DFT results

According to MACE-MPA-0 (machine-learned potential), rhombohedral As2 Mg1 Sn1 (R3m, no. 160) has a volume of 28.7 Å³ per atom.
According to PBE, BaSrPb2O6 (Imm2) has a volume of 16.1 Å³ per atom.
At the AM05 level, Sr2MgMoO6 (I4/m) shows a volume of 12.3 Å³ per atom. In the lab, Sr2MgMoO6 (P-1) shows a volume of 12.29 Å³/atom (diffraction).
At the PBEsol level, tetragonal NaNbO₃ (P4/mbm, no. 127) shows a volume of 11.9 Å³ per atom. As measured, NaNbO3 (Pbcm) has a volume of 11.92 Å³/atom (diffraction).